First-principles data

Zn2MgO3 (Imm2, no. 44) | HISS | calculated minimum direct energy gap 4.136 eV; vs experimental value: Zn2MgO3 (alloy, P63mc): band gap 3.99 eV (film, optical transmission)
CsRbZnS (F-43m) | r²SCAN (remark: without LO-TO splitting) | ω_max(Γ) 108 cm-1
NiAgYB2C (I-4m2, no. 119) | r²SCAN | density 6.545 g/cm³ | average nearest-neighbor distance 1.906 Å | lattice parameter along the a axis 3.630 Å | lattice parameter c 11.13 Å | mean distance d_avg of the 4 nearest atoms from the Ag site 2.248 Å
Rb2SrO2 (P-3m1) | r²SCAN | shear modulus (VRH average) 6.72 GPa | Young's modulus (Voigt–Reuss–Hill average) 16.62 GPa | c11 59.40 GPa | c12 13.76 GPa | c13 2.30 GPa